| crystal | symmetry | measured | method | remark | result |
|---|---|---|---|---|---|
| post-perovskite MgGeO3 | Cmcm | MgGeO3 (Pbca): optical gap = 5.68 eV (polycrystal, 295 K, diffuse reflectance) | r2SCAN+D3(BJ) | - | theoretical band-gap energy 3.7 eV |
| K₂SeCl₄ | I4/mmm | - | DFT (PBEsol) | doubtful | me* 0.77 m_0 |
| ZnSiO₃ | P1̄ | ZnSiO3 (phase not stated): formation enthalpy = -1262 kJ/mol, or -2.616 eV/atom | DFT (r2SCAN) | - | heat of formation -2.3 eV atom⁻¹ |
| SrCrF₆ | R3̄ | - | DFT (r2SCAN) | - | magnetic moment per atom 0.2 Bohr magnetons per atom |